Simulation summary

Within HSE06, Ba2SrScTi2O9 (P-3m1) is found to have a calculated band gap of 0.00 eV.

Within MGGAC, C10H10O4S2 (P-1) (under 2 GPa) is found to have an electron effective mass of 1.45 electron masses.

Na2H4ScO4Cl (P4/nmm) (at the lattice parameters of Na2H4AlO4Cl) was studied in HSE06, where its calculated band gap equals 6.53 eV.

Measurements on SnS (Pnma) at ambient pressure find a volume of 24.54 Å³/atom (diffraction). tin monosulfide (SnS) (P63mc) (under 1.5 GPa) was studied in r2SCAN, where its volume equals 29.5 Å³ per atom.